Calculated properties

formula & space group & theory & r2SCAN E$_g$ w/ SOC [eV] & expt. \\
\hline
Li$_{6}$RbSbO$_{6}$ & R-3m, no. 166 & r²SCAN+SOC & 4.16 & - \\
LiSrP (lithium strontium phosphide) & #187 & r²SCAN+SOC & 1.15 & - \\
Y$_3$Ag$_3$HfTe$_8$ (yttrium silver hafnium telluride) & #166 & r²SCAN+SOC & 0.49 & - \\
InGeF$_3$ & #11 & r²SCAN+SOC & 2.97 & - \\
C$_8$H$_{10}$K$_2$N$_2$Zn & #15 & r²SCAN+SOC & 5.15 & - \\
PbBi$_2$O$_4$ (lead bismuth oxide) & #12 & r²SCAN+SOC & 2.19 & - \\
BaAl2Si3O4N4 & Cmc21 & r²SCAN+SOC & 4.03 & - \\
BaGeTe3 & C2/m & r²SCAN+SOC & 0.51 & - \\
LiAlP$_2$Se$_6$ & #5 & r²SCAN+SOC & 2.26 & - \\
FrVS$_2$ (francium vanadium sulfide) & #15 & r²SCAN+SOC & 0.40 & - \\
Fr$_4$KF$_5$ (francium potassium fluoride) & #87 & r²SCAN+SOC & 5.17 & - \\
Tl5PS4Br2 & Amm2 & r²SCAN+SOC & 1.48 & - \\
C28H24N2O4S2 & P-1 & r²SCAN+SOC & 2.83 & - \\
CsLaSe4 & P4/nbm & r²SCAN+SOC & 1.15 & - \\
β′-As$_2$Te$_3$ & #11 & r²SCAN+SOC & 0.28 & As2Te3 (C2/m): band gap 0.43 eV \\
SrTeO$_3$·H$_2$O & #14 & r²SCAN+SOC & 4.29 & - \\